Computed values

orthorhombic Mg2Zn3SSe4 in Imm2, Cu substituting for Mg (Cu_Mg) (next to 4 Se), substituted fraction x = 1/10 by HSE06 → calculated largest spacing between adjacent energy levels near the Fermi level 1.724 eV, calculated E_gap (HOMO-LUMO) 0.996 eV, total spin moment per cell 1 Bohr magnetons, max. atomic spin moment ms 0.464 Bohr magnetons
cubic Ca2Ta2O7 in Fd-3m, Bi substituting for Ca (Bi_Ca), substituted fraction x = 1/8 by r2SCANh → calculated largest spacing between adjacent energy levels near the Fermi level 3.094 eV, calculated E_gap (HOMO-LUMO) 0.000 eV
Al4As3Sb in I-42m, P substituting for As (site 1 of 2), 1 in 15 by GW (G₀W₀@r2SCAN) → calculated largest spacing between adjacent energy levels near the Fermi level 1.764 eV, calculated E_gap (HOMO-LUMO) 1.764 eV
PbBi2S4 in R-3m, neutral Pb-on-Bi antisite, 28-atom cell by optB86b-vdW → calculated largest spacing between adjacent energy levels near the Fermi level 0.780 eV, calculated E_gap (HOMO-LUMO) 0.000 eV
orthorhombic Sc2InAlN4 in Cmmm by HSE06 → calculated largest spacing between adjacent energy levels near the Fermi level 2.067 eV, calculated E_gap (HOMO-LUMO) 2.067 eV
monoclinic Fe2TiO5 in C2/c, Ni substituting for Fe (Ni_Fe), substituted fraction x = 1/8 by HSE06 → calculated largest spacing between adjacent energy levels near the Fermi level 1.814 eV, calculated E_gap (HOMO-LUMO) 1.814 eV, total spin moment per cell 2 Bohr magnetons, max. atomic spin moment ms 4.056 Bohr magnetons [measured: undoped Fe2TiO5 (pseudobrookite, Cmcm): band gap = 2.3 eV (single crystal, approximate value)]
rhombohedral BiAlO3 in R3c, Li substituting for Al (Li_Al), substituted fraction x = 1/8 by DD-RSH-CAM → calculated largest spacing between adjacent energy levels near the Fermi level 2.508 eV, calculated E_gap (HOMO-LUMO) 2.378 eV
orthorhombic Sr3MnN3 in Cmcm, Pt substituting for Mn (Pt_Mn), substituted fraction x = 1/4 by HSE06 (remark: doubtful: the result may owe much to the strain of another method's geometry) → calculated largest spacing between adjacent energy levels near the Fermi level 0.339 eV, calculated E_gap (HOMO-LUMO) 0.339 eV
4H-SiC, Fe substituting for Si (Fe_Si) (site 2 of 2), substituted fraction x = 1/16 by LDA (remark: doubtful) → calculated largest spacing between adjacent energy levels near the Fermi level 0.626 eV [measured: undoped SiC (4H, P63mc): band gap = 3.26 eV (300 K)]
Mg2Pb4S3Se3 in P1, Cl substituting for S (site 2 of 3), 1 in 6 by GAM → calculated largest spacing between adjacent energy levels near the Fermi level 0.799 eV, calculated E_gap (HOMO-LUMO) 0.000 eV
spinel CdCr2S4 in Fd-3m by mBJ → calculated largest spacing between adjacent energy levels near the Fermi level 1.701 eV, calculated E_gap (HOMO-LUMO) 1.701 eV [measured: optical gap = 1.6 eV (spinel, 298 K)]
cubic MnTiF6 in Fm-3m by HSE06 → calculated largest spacing between adjacent energy levels near the Fermi level 3.980 eV, calculated E_gap (HOMO-LUMO) 3.980 eV, max. atomic spin moment ms 4.475 Bohr magnetons
orthorhombic Cs2Li4AsSb in Pmm2, neutral Sb-site vacancy (V_Sb), 32-atom supercell by HSE06 → calculated largest spacing between adjacent energy levels near the Fermi level 0.635 eV, calculated E_gap (HOMO-LUMO) 0.000 eV, total spin moment per cell 0.998 Bohr magnetons, max. atomic spin moment ms 0.032 Bohr magnetons
orthorhombic LaAuS2 in Pbcm, Zr substituting for La (Zr_La), substituted fraction x = 1/8 by optB86b-vdW → calculated largest spacing between adjacent energy levels near the Fermi level 0.998 eV, calculated E_gap (HOMO-LUMO) 0.000 eV
orthorhombic KZrF5 in Immm, neutral O interstitial (O_i), 28-atom supercell by LDA → calculated largest spacing between adjacent energy levels near the Fermi level 3.317 eV, calculated E_gap (HOMO-LUMO) 3.317 eV
Cd8S5SeTe2 in Pmm2, As substituting for Te, 1 in 4 by HISS (remark: doubtful) → calculated largest spacing between adjacent energy levels near the Fermi level 0.693 eV, total spin moment per cell 1 Bohr magnetons, max. atomic spin moment ms 0.400 Bohr magnetons
orthorhombic perovskite ScAlO3, Sn substituting for Sc (Sn_Sc), substituted fraction x = 1/8 by r2SCAN+rVV10 → calculated largest spacing between adjacent energy levels near the Fermi level 2.945 eV, calculated E_gap (HOMO-LUMO) 0.476 eV
rhombohedral MgPbF6 in R-3, Bi substituting for Pb (Bi_Pb), substituted fraction x = 1/4 by GW (G₀W₀@HSE06) → calculated largest spacing between adjacent energy levels near the Fermi level 4.115 eV, calculated E_gap (HOMO-LUMO) 3.773 eV
minium (Pb3O4), Cr substituting for Pb (Cr_Pb) (6-fold site), substituted fraction x = 1/12 by DD-RSH-CAM (remark: doubtful) → calculated largest spacing between adjacent energy levels near the Fermi level 2.349 eV [measured: undoped Pb3O4 (red lead, P42/mbc): band gap = 2.14 eV]
trigonal Cs2LiIrBr6 in P-3m1, Te substituting for Br (Te_Br), substituted fraction x = 1/18 by HSE06 → calculated largest spacing between adjacent energy levels near the Fermi level 1.252 eV, calculated E_gap (HOMO-LUMO) 1.185 eV, total spin moment per cell 1 Bohr magnetons, max. atomic spin moment ms 0.409 Bohr magnetons
Cs5Nb2S4Cl9 in Immm, W substituting for Nb, 1 in 4 by HSE06 → calculated largest spacing between adjacent energy levels near the Fermi level 1.943 eV, calculated E_gap (HOMO-LUMO) 0.788 eV, total spin moment per cell 1 Bohr magnetons, max. atomic spin moment ms 0.255 Bohr magnetons
orthorhombic La2ZrTiO7 in Imma by r2SCAN → calculated largest spacing between adjacent energy levels near the Fermi level 3.488 eV, calculated E_gap (HOMO-LUMO) 3.488 eV
chalcopyrite AgAlTe2 by r2SCAN0 → calculated largest spacing between adjacent energy levels near the Fermi level 3.032 eV, calculated E_gap (HOMO-LUMO) 3.032 eV [measured: band gap = 2.3 eV]
trigonal Ge2Si in P31m by MS2 → calculated largest spacing between adjacent energy levels near the Fermi level 0.555 eV, calculated E_gap (HOMO-LUMO) 0.555 eV